Calculated properties

At the r²SCAN level, LiCu2Br3 (lithium copper bromide) in Imm2, #44 shows a high-frequency dielectric constant ε_∞ (r2SCAN) of 3.97.

At the r2SCAN+D3 level, BaN2 (barium nitride) in C2/m, #12 shows a ρ of 4.78 g/cc and an energy relative to the most stable decomposition products of 56 meV/atom.

According to GGA-PBEsol, Zr2N (zirconium nitride) in I4_1/amd, #141 has a resistivity ρ at 300 K of 35.6 uOhm cm.

At the HSE06 level, MoO3 (molybdenum oxide) in Cc, #9 shows a calculated band gap of 3.83 eV. In the lab, MoO3 (orthorhombic alpha-MoO3, Pnma) shows a band gap of 3.2 eV.

According to GGA-PBEsol, the La-Zn-Al compound LaZnAl3 in I4mm, #107 has a resistivity ρ at 300 K of 25.0 uOhm cm.

According to HSE06, SiS2-type BeCl2 has a calculated lowest direct bandgap of 8.10 eV.

At the r²SCAN level, the Pt-Be compound Pt4Be3 in I4/mmm, #139 shows a ρ of 16.09 g/cc, an energy relative to the most stable decomposition products of 10 meV/atom, a cohesive energy of 5.59 eV atom⁻¹ and a D(E_F) of 0.23 per eV per atom.

At the r²SCAN level, the Li-Ir-Sn compound Li3Ir2Sn3 in R3m, #160 shows a ΔE_f of -0.40 eV atom⁻¹.